Calculated properties

Crystal & Space group & System & Functional & Remark & Result & measured \\
\hline
orthorhombic In$_{2}$GaPAs$_{2}$ & Imm2, No. 44 & point defect Ti$_{In}$ (next to 4 As), 1 in 10 & DFT-PBE & - & unit-cell parameter a 4.158 Å; unit-cell edge length b 4.188 Å; c-axis length 18.11 Å; average distance from the dopant site to its 4 nearest neighbors 2.515 Å; relative variation of the volume per atom -1.112 % & - \\
monoclinic Sc$_{3}$In$_{2}$N$_{5}$ & C2/m, No. 12 & point defect Pb$_{In}$, 1 in 6 & DFT-PBE & - & unit-cell parameter a 10.35 Å; unit-cell edge length b 4.609 Å; c-axis length 7.327 Å; average distance from the dopant site to its 6 nearest neighbors 2.425 Å; relative variation of the volume per atom 2.022 % & - \\
orthorhombic InAlPAs & Pmm2, No. 25 & - & DFT (LDA) & - & unit-cell parameter a 4.033 Å; unit-cell edge length b 4.057 Å; c-axis length 5.711 Å & - \\
SnPbSeTe & R3m & In substituting for Sn, 1 in 7 & rVV10 & - & unit-cell parameter a 4.488 Å; c-axis length 22.07 Å; average distance from the dopant site to its 6 nearest neighbors 3.185 Å; relative variation of the volume per atom -1.712 % & - \\
cubic tin(IV) sulfide & Fd$\bar{3}$m, No. 227 & - & DFT-PBE & - & unit-cell parameter a 10.53 Å; density ρ 4.160 g/cm3; average nearest-neighbor distance 2.599 Å; shortest interatomic contact 2.599 Å & SnS2 (berndtite (beta), P-3m1): density = 4.46 g/cm³ \\
rocksalt lutetium bismuthide & - & - & DFT-PBEsol & - & unit-cell parameter a 6.132 Å & a = 6.14 Å (polycrystal, X-ray diffraction) \\
tetragonal Li$_{2}$InAlSe$_{4}$ & I$\bar{4}$, No. 82 & point defect Hg$_{Al}$, 1 in 4 & DFT-PBEsol & - & unit-cell parameter a 5.863 Å; c-axis length 11.53 Å; average distance from the dopant site to its 4 nearest neighbors 2.638 Å; relative variation of the volume per atom 1.152 % & - \\
Ga2AlB2P5 & Cm & - & DFT-PBE & - & unit-cell parameter a 6.276 Å; unit-cell edge length b 3.625 Å; c-axis length 15.16 Å & - \\
ZrNbF6 & Fm-3m & - & DFT-r2SCAN & - & unit-cell parameter a 8.313 Å & - \\
tetragonal RuNiAl$_{2}$ & P4/mmm, No. 123 & - & DFT-PBE & - & unit-cell parameter a 3.002 Å; c-axis length 5.725 Å & - \\
tetragonal Sc$_{4}$InN$_{5}$ & I4/mmm, No. 139 & point defect Ge$_{In}$, 1 in 5 & DFT-PBE & - & unit-cell parameter a 3.207 Å; c-axis length 22.75 Å; average distance from the dopant site to its 6 nearest neighbors 2.142 Å; relative variation of the volume per atom -1.322 % & - \\
trigonal SnGe$_{2}$SeTe$_{2}$ & P3m1, No. 156 & point defect As$_{Se}$, 1 in 4 & DFT-PBEsol & - & unit-cell parameter a 4.146 Å; c-axis length 10.43 Å; average distance from the dopant site to its 6 nearest neighbors 2.833 Å; relative variation of the volume per atom -1.743 % & - \\
trigonal GaBP$_{2}$ & P3m1, No. 156 & - & DFT-PBEsol & - & unit-cell parameter a 3.487 Å; c-axis length 5.907 Å; density ρ 3.804 g/cm3; average nearest-neighbor distance 2.074 Å; shortest interatomic contact 1.973 Å & - \\
tetragonal chromium disulfide & I$\bar{4}$2d, No. 122 & - & DFT (LDA) & - & unit-cell parameter a 4.914 Å; c-axis length 9.503 Å; density ρ 3.360 g/cm3; average nearest-neighbor distance 2.130 Å; shortest interatomic contact 2.130 Å & - \\
rhombohedral PtCuAl$_{4}$ & R$\bar{3}$m, No. 166 & - & DFT-PBEsol & - & unit-cell parameter a 4.111 Å; c-axis length 20.16 Å & - \\
monoclinic AgGaAsBr & Cc, No. 9 & - & DFT-PBEsol & - & unit-cell parameter a 8.662 Å; unit-cell edge length b 8.319 Å; c-axis length 7.031 Å; density ρ 5.329 g/cm3; average nearest-neighbor distance 2.480 Å; angle between the a and c axes of the conventional cell 125.1 ° & - \\
monoclinic Sc$_{2}$AlN$_{3}$ & P2/m, No. 10 & point defect C$_{N}$ (site 2 of 4), 16.7% C & DFT-PBE & - & unit-cell parameter a 5.427 Å; unit-cell edge length b 3.124 Å; c-axis length 7.678 Å; average distance from the dopant site to its 6 nearest neighbors 2.223 Å; relative variation of the volume per atom 2.055 % & - \\
YGaAlN3 & Cm & Zr substituting for Y (site 1 of 2), 25% Zr & DFT-PBE & - & unit-cell parameter a 5.831 Å; unit-cell edge length b 10.29 Å; c-axis length 5.165 Å; average distance from the dopant site to its 4 nearest neighbors 2.172 Å; relative variation of the volume per atom -1.337 % & - \\
trigonal MnZnSe$_{2}$ & P$\bar{3}$m1, No. 164 & - & DFT-PBEsol & - & unit-cell parameter a 3.758 Å; c-axis length 6.104 Å; density ρ 6.188 g/cm3; average nearest-neighbor distance 2.648 Å; shortest interatomic contact 2.643 Å & Zn0.5Mn0.5Se (alloy, wurtzite, P63mc): density = 4.7869 g/cm³ (X-ray density, X-ray diffraction) \\
rhombohedral Si$_{2}$GeSn & R3m, No. 160 & under -2.4% of biaxial strain in the (0001) plane & DFT-PBEsol & - & unit-cell parameter a 3.966 Å; c-axis length 20.36 Å & - \\
YSc2InN4 & I-4m2 & - & DFT-PBEsol & - & unit-cell parameter a 4.629 Å; c-axis length 9.238 Å & - \\
trigonal CoAg$_{2}$Al$_{3}$ & P3m1, No. 156 & point defect Ge$_{Al}$ (site 3 of 3), 1 in 12 & DFT-PBE & - & unit-cell parameter a 2.893 Å; c-axis length 12.83 Å; average distance from the dopant site to its 3 nearest neighbors 2.408 Å; relative variation of the volume per atom 0.397 % & - \\
rhombohedral LiSbSn$_{2}$O$_{6}$ & R3, No. 146 & point defect In$_{Sn}$ (site 1 of 2), 1 in 6 & DFT-PBE & - & unit-cell parameter a 5.584 Å; c-axis length 14.32 Å; average distance from the dopant site to its 6 nearest neighbors 2.231 Å; relative variation of the volume per atom -0.629 % & - \\
α-manganese(II) telluride & P6$_{3}$/mmc, No. 194 & - & DFT-PBE & not the ground state & unit-cell parameter a 4.223 Å; c-axis length 5.912 Å; density ρ 6.639 g/cm3; average nearest-neighbor distance 2.851 Å; shortest interatomic contact 2.851 Å & a = 4.12, c = 6.69 Å (NiAs type), density = 6 g/cm³ (hexagonal, 298 K) \\